DFT results

We ran HSE03 on monoclinic AlGeLa2 (space group C2) and found that its volume is 28.1 Å³ per atom.
We ran r2SCAN on orthorhombic ordered Al0.5Ga0.5N (space group Pmn2_1) and found that its crystallographic density D_x is 4.748 g cm⁻³, its mean nearest-neighbor separation is 1.899 Å, its a-axis lattice constant is 3.145 Å, its lattice constant b is 5.449 Å, its lattice constant c is 5.090 Å and its mean distance between the gallium site and the 4 closest atoms is 1.947 Å.
We ran PET-OMat-S (machine-learned potential) on monoclinic Ag4CoSn (space group C2/m) and found that its K_0 is 87 GPa.
When trigonal Ag2CsO8P2Sc (space group P-3m1) is calculated with LDA, the computed lowest direct bandgap is 2.443 eV.
We ran r²SCAN+D3(BJ) on La2YScO6 (space group R3) and found that its ⟨ε_∞⟩ is 4.239, its isotropically averaged refractive index n(λ → ∞) is 2.059 and its Δn (n_e − n_o) is -0.048.
When orthorhombic niobium digermanide (NbGe2) (space group Fddd) is calculated with AM05 (remark: doubtful: it includes the strain energy of another functional's geometry), the formation enthalpy is -0.41 eV per atom. As measured, NbGe2 (P6222) has a formation enthalpy of -20.8 kcal/mol (298 K).
When AgS2 (space group Pa-3) is calculated with HSE06, the computed band gap is 0.00 eV.
When PbSn4Te5 (space group C2/m) is calculated with PET-MAD-S 1.6 (machine-learned potential), the volume is 33.1 Å³ per atom.
We ran LDA on L12 Pt3Ag (space group Pm-3m) (+1.6% uniaxial strain along [001], other dimensions held) and found that its lowest ω_opt(Γ) (< 0 if imaginary) is 120.8 cm⁻¹.
When TaIr2 (space group P2/m) is calculated with LDA, the volume is 14.9 Å³ per atom.
When Cd4HgSe5 (space group R3m) (at 8 GPa) is calculated with MACE-MPA-0+D3(BJ) (machine-learned potential) (remark: without LO-TO splitting), the maximum zone-center phonon frequency (no LO-TO splitting) is 228 cm⁻¹.
When monoclinic LiRbS2Zn (space group C2/c) (+3% biaxial strain in the (100) plane) is calculated with r2SCAN, the a-axis lattice constant is 7.429 Å, the lattice constant b is 11.51 Å, the lattice constant c is 6.517 Å, the crystallographic density D_x is 3.211 g cm⁻³, the mean nearest-neighbor separation is 2.611 Å and the d_min(Zn–first shell) is 2.379 Å.
When trigonal CdPbSeTe (space group P3m1) is calculated with r²SCAN+D3(BJ), the a-axis lattice constant is 4.365 Å, the lattice constant c is 16.40 Å, the crystallographic density D_x is 6.457 g cm⁻³, the mean nearest-neighbor separation is 2.803 Å, the d_min(Pb–first shell) is 2.840 Å and the maximum distance from Pb to its first-shell neighbors is 3.024 Å.
When MgHgTe2 (space group Pmn21) is calculated with PBEsol, the lowest ω_opt(Γ) (< 0 if imaginary) is 18.68 cm⁻¹.
We ran HISS+SOC on orthorhombic B2CaS4 (space group Cccm) (remark: doubtful) and found that its directionally averaged hole effective mass (harmonic mean) is 0.597 m_e.
We ran PBEsol on tetragonal IrLaPSi (space group P4/nmm) and found that its K_0 is 119 GPa.
We ran PBEsol on orthorhombic Cu2Te3Ti (space group Imm2) (remark: without LO-TO splitting) and found that its maximum zone-center phonon frequency (no LO-TO splitting) is 280 cm⁻¹.
We ran HSE06 on trigonal AgPd (space group P3m1) and found that its volume is 16.2 Å³ per atom.
We ran SevenNet-l3i5 (machine-learned potential) on orthorhombic Cu2S3Si (space group Cmc2_1) (-1% uniaxial strain along [100]) and found that its volume is 17.7 Å³ per atom.
We ran HSE06 on monoclinic GePbSe2Sn2Te2 (space group Pm) (+1.6% biaxial strain in the (001) plane, other dimensions held) and found that its computed band gap is 0.75 eV.
We ran HSE06 on KRbAg2Se2 (space group P4mm) and found that its computed band gap is 1.35 eV.
We ran B1WC on B1 silver bromide and found that its computed band gap is 1.75 eV. In experiments on it, the band gap is 2.68 eV (0 K, indirect).
We ran r²SCAN-L on LaAuGa6 (space group P4/mmm) (+2% biaxial strain in the (100) plane) and found that its computed band gap is 0.00 eV.
We ran PET-OMAD-S (machine-learned potential) on CsRbS (space group P42/mmc) and found that its volume is 40.4 Å³ per atom.
When rhombohedral CrMn3Mo2 (space group R-3m) (+1% biaxial strain in the (0001) plane) is calculated with MS-PBEl, the volume is 12.4 Å³ per atom.
We ran r2SCAN on tetragonal AlGeNi5 (space group P4/mmm) and found that its DOS within ~0.2 eV of E_F is 0.952 states/eV per atom.
We ran HSE06 on tetragonal Cu3GeS4 (space group I-42m) and found that its volume is 18.3 Å³ per atom. In experiments on Cu3GeS4 (C2/c), the volume is 28.57 Å³/atom (296 K, diffraction).
When trigonal CdMg2P2 (space group P3m1) is calculated with PBEsol, the volume is 19.6 Å³ per atom.
We ran r2SCAN on Ti3Pd5 (space group P4/mmm) (+1.6% biaxial strain in the (110) plane) and found that its lowest ω_opt(Γ) (< 0 if imaginary) is 59.80 cm⁻¹.
We ran LDA on MgZn7S4O4 (space group Cm) and found that its computed band gap is 1.18 eV.
When triclinic S5TaV (space group P-1) is calculated with PET-MAD-S 1.6 (machine-learned potential), the lowest ω_opt(Γ) (< 0 if imaginary) is 70.29 cm⁻¹.
We ran HSE06 on tetragonal CoNiPt4 (space group P4/mmm) (+1.5% uniaxial strain along [100]) and found that its net magnetization is 0.74 Bohr magnetons per atom.